First-principles data

## Ge₂Si (space group P6̄2m)
r²SCAN results
density of states within about 0.2 eV of the Fermi energy: 0.416 states/eV per atom

## Zr₃HfSb₂P₂ (space group P3m1), (101̄0) in-plane biaxial strain of -1%
HSE06 results
mean atomic volume: 20.6 A^3/atom

## SrZrO₃ (strontium zirconate) (space group Pnma)
GLLB-SC results
electron effective mass: 0.79 m₀

## Mn₄MgS₄Te (space group I4̄m2)
MACE-MPA-0 (machine-learned potential) results
mean atomic volume: 24.5 A^3/atom

## PdMo₈ (space group I4/mmm)
r²SCAN results
formation energy per atom: 0.12 eV per atom

## AlB2-type molybdenum diboride
GGA-PBEsol results
mean atomic volume: 8.6 A^3/atom
experiment: volume = 8.36 Å³/atom (diffraction)

## Zn₃HgS₂Se₂ (space group R3m), (0001) in-plane biaxial strain of +1%
HSE06 results
strain along the (0001) plane normal: -0.629 %

## AgC2N3 (space group Pnma)
r²SCAN results
longest N–X distance (X = first-shell neighbor): 1.287 angstrom

## InPdCoHf (space group P4/nmm)
GGA-PBEsol results
volumetric mass density: 12.01 g/cm^3
average nearest-neighbor distance: 2.703 angstrom

## Ga₂Al₆P₆BiSb (space group Cm), P = 0.5 GPa
rSCAN results
remark: doubtful: the average over energy may be far from the value at the Fermi level itself, and can even change the other way
density of states within about 0.4 eV of the Fermi energy: 0.078 states/eV per atom

## AgPt₆Zr (space group P4/mmm), (001) in-plane biaxial strain of +2.4%
N12-SX results
density of states within about 0.2 eV of the Fermi energy: 0.646 states/eV per atom

## PbCu₃ (space group I4/mmm)
MS-B86bl results
remark: doubtful: it includes the strain energy of another functional's geometry
ΔE relative to Pmmn: 79.45 meV per atom

## AlB2-type VB2 (space group P6/mmm)
GGA-PBEsol results
mean atomic volume: 7.7 A^3/atom
experiment: volume = 7.93 Å³/atom (295 K, diffraction)

## BiGa₃Te₂ (space group I4/mmm)
LAK results
density of states within about 0.2 eV of the Fermi energy: 0.368 states/eV per atom

## NiCN2 (space group P63/mmc), on the lattice of PbCN2
r2SCAN+rVV10 results
magnetization M: 0.50 μ_B/atom

## PbZn₂Y₂ (space group P4/mbm)
GGA-PBEsol results
formation energy per atom: -0.45 eV per atom